compound  symmetry  method  result  observed
Ta3VO8  Cm  r2SCAN  bulk modulus 155 GPa  -
Ti4Os5Al  P4/mmm  r2SCAN  root mean square Fermi velocity 6.68 10⁵ m/s; a-axis plasma frequency 4.85 eV; plasma frequency along the b axis 4.85 eV; unscreened plasma frequency along c 3.04 eV  -
CuSbS₂  Pnma, No. 62  Boltzmann equation in r2SCAN+rVV10  Wigner coherence term as a fraction of the total lattice thermal conductivity at 300 K (r2SCAN, Boltzmann transport) 4.00 %; κL,max/κL,min at 300 K (r2SCAN, BTE) 2.37; smallest principal value of the lattice thermal conductivity tensor at 300 K from r²SCAN with van der Waals interactions 2.03 W/m-K; average frequency-normalised phonon broadening at 300 K from r2SCAN including dispersion interactions 3.5 %; isotropic average of the lattice thermal conductivity tensor at 300 K (Boltzmann transport, r2SCAN meta-GGA) 3.48 W/m-K  thermal conductivity = 1.5 W/(m K) (300 K)
Li₂SrSiTe₄  I4̄2m, No. 121  AMSET without the carriers' screening of phonons (r2SCAN's bands fitted to HSE06's, with spin-orbit coupling)  p-type carrier mobility at 600 K computed with AMSET 15 cm² V⁻¹ s⁻¹; peak thermoelectric power factor (PF) for holes calculated with AMSET at 600 K 3.3 μW/(cm K²); p-type Seebeck coefficient S (10¹⁹ cm⁻³, 600 K, AMSET) 302 uV/K; dimensionless figure of merit at 600 K, optimized over hole concentration, for an assumed phonon thermal conductivity 0.17; second-best-axis μp at 600 K computed with AMSET 18 cm² V⁻¹ s⁻¹; polar optical phonon scattering rate of holes in the pure crystal at 600 K 212.3 per ps  -